DFT results

chalcopyrite cadmium germanium diphosphide by SCAN => calculated band gap 1.1 eV [experimental value: band gap = 1.8 eV (0 K)]
trigonal NaLaTe<sub>2</sub> in #164 by HSE06 => calculated band gap 2.1 eV
orthorhombic GeSi<sub>7</sub> in #25 by MS2 => calculated band gap 1.0 eV
tetragonal HfTi<sub>2</sub>InC in #123 by LDA => calculated band gap 0.0 eV
trigonal NaLiTiF<sub>6</sub> in #149 by HSE06 => calculated band gap 7.1 eV
rhombohedral La<sub>4</sub>Mg<sub>3</sub>Ga in #166, at 3 GPa by BEEF-vdW => calculated band gap 0.0 eV
rhombohedral CdPbF<sub>6</sub> in #148, +3% biaxial strain in the (0001) plane by HSE06 (remark: doubtful: it relaxed to a cell whose proportions differ from the given one's by over 8%) => calculated band gap 4.1 eV
orthorhombic Mg<sub>2</sub>CdSe<sub>2</sub>Te in #36 by HSE06 => calculated band gap 2.8 eV
monoclinic PbSn<sub>2</sub>ZnSe<sub>2</sub>S<sub>2</sub> in #8 by r2SCAN+rVV10+SOC => calculated band gap 0.9 eV
tetragonal Co<sub>2</sub>NbSi<sub>2</sub> in #139 by PBEsol => calculated band gap 0.0 eV
zincblende SiGe, +1.5% biaxial strain in the (111) plane by HSE06 => calculated band gap 1.1 eV [experimental value: Si0.5Ge0.5 (alloy, amorphous): optical gap = 1.43 eV (film, hydrogenated a-Si,Ge:H, about 50 at.% Ge, magnetron sputtered, Tauc plot)]
tetragonal calcium metatantalate in #123, on the lattice of SrTa2O6 by HSE06 => calculated band gap 3.5 eV [experimental value: unstrained CaTa2O6 (phase not stated): band gap = 4.0 eV]
HfRhAu2 in P4/mmm by PBEsol+DMFT => calculated band gap 0.0 eV
orthorhombic MgZn<sub>3</sub>O<sub>4</sub> in #65, -2.4% uniaxial strain along [100], other dimensions held by PBE0 => calculated band gap 4.0 eV [experimental value: MgZn3O4 (alloy, P63mc): band gap = 3.83 eV (film, optical absorption)]
2H-niobium disulphide, +2% uniaxial strain along [11-20] by HSE06+D3(BJ) => calculated band gap 0.0 eV [experimental value: unstrained NbS2 (2H, P63/mmc): band gap = 0 eV (a metal, no gap)]
trigonal Pb<sub>7</sub>Ge<sub>9</sub> in #156, on the lattice of Sn7Ge9 by r2SCAN+rVV10 => calculated band gap 0.0 eV
Cd4SSe3 in Pmmm, on the lattice of Sn4SSe3 by r2SCAN (remark: doubtful: so small a gap may close between the k-points) => calculated band gap 0.0 eV
tetragonal In<sub>4</sub>Sn<sub>2</sub>TeS in #82 by HSE06 => calculated band gap 0.2 eV
triclinic ZnCd<sub>4</sub>S<sub>3</sub>Te<sub>2</sub> in #1 by HSE06 => calculated band gap 1.7 eV
trigonal Ga<sub>7</sub>AlS<sub>8</sub> in #156, +0.5% uniaxial strain along [11-20] by DD-RSH-CAM => calculated band gap 2.5 eV
hexagonal molybdenum monophosphide, +3% biaxial strain in the (11-20) plane by rSCAN => calculated band gap 0.0 eV [experimental value: unstrained MoP (P-6m2): band gap = 0 eV (a metal, no gap)]
orthorhombic PdNi<sub>3</sub>Si<sub>4</sub> in #38, +2% biaxial strain in the (100) plane, other dimensions held by HSE06 => calculated band gap 0.0 eV
tetragonal ZrNbMo<sub>2</sub>Ge<sub>2</sub> in #99 by TM => calculated band gap 0.0 eV
pyrochlore calcium pyrotantalate by r2SCANh => calculated band gap 3.6 eV